Calculated properties

TiSiN2O (Cc), -1.2% biaxial strain in the (010) plane
functional: DFT (PBEsol)
volume: 14 Å^3/atom

tetragonal TaFeSr2O6 (No. 123), -0.8% uniaxial strain along [100]
functional: DFT (PBEsol)
remark: doubtful
volume: 12 Å^3/atom
measured: unstrained TaFeSr2O6 (P21/c): volume = 12.57 Å³/atom (diffraction)

hexagonal Sr (No. 194)
functional: CHGNet 0.3.0 (machine-learned potential)
volume: 55 Å^3/atom
measured: Sr (Fm-3m): volume = 56.32 Å³/atom (diffraction)

rhombohedral ordered Mg0.5Zn0.5O (No. 160), +1.6% biaxial strain in the (0001) plane
functional: DFT (PBEsol)
volume: 12 Å^3/atom

orthorhombic NbHf2CN2 (No. 71)
functional: PET-MAD-S 1.6 (machine-learned potential)
volume: 12 Å^3/atom

hexagonal MoHfN2 (No. 187), -2% uniaxial strain along [1-100]
functional: MACE-MPA-0 (machine-learned potential)
volume: 11 Å^3/atom

tetragonal Ni2YB2C (No. 139)
functional: PET-OMat-S (machine-learned potential)
volume: 11 Å^3/atom

orthorhombic ZrMg2O4 (No. 74), +1% uniaxial strain along [010]
functional: DFT (PBEsol)
volume: 12 Å^3/atom